Benchmark for Rb3Nb2S11 (P21/c)

Volume. Calculations give 27.04 Å³/atom with r²SCAN+rVV10 and 27.29 Å³/atom with HSEsol. Experiment gives 27.43 Å³/atom (diffraction).